DFT results

PET-OMat-S (machine-learned potential) gives Na$_3$Au intermetallic in Fm-3m a cell volume per atom of 25.1 Å3/atom. PET-OMAD-S+D3(BJ) (machine-learned potential) gives AlBNAs in P-6m2 (remark: doubtful: it relaxed to a cell whose proportions differ from the given one's by over 8%) a cell volume per atom of 15.6 Å3/atom. DFT (r2SCAN) gives the tungsten tantalum nitride W$_4$TaN$_5$ in I4/m (at 3 gigapascals) a cell volume per atom of 10.5 Å3/atom. SevenNet-l3i5 (machine-learned potential) predicts that ordered Si$_{0.25}$Ge$_{0.75}$ in P3m1 has a cell volume per atom of 22.9 Å3/atom. As measured, Sb (Pm-3m) has a volume of 31.55 Å³/atom (diffraction). revPBE+D3 predicts that Sb in Pm-3m has a cell volume per atom of 29.4 Å3/atom. DFT (PBEsol) gives the iron cobalt boride FeCoB$_2$ in Pmn2$_1$ (biaxially strained by +3% in the (001) plane) a cell volume per atom of 8.0 Å3/atom. DFT (LDA) gives GeBi$_2$Sb$_2$Se$_7$ in P3m1 (biaxially strained by -0.5% in the (0001) plane) a cell volume per atom of 25.3 Å3/atom. SevenNet-l3i5 (machine-learned potential) predicts that Ba2HfZrO6 in P4/mmm has a cell volume per atom of 15.1 Å3/atom.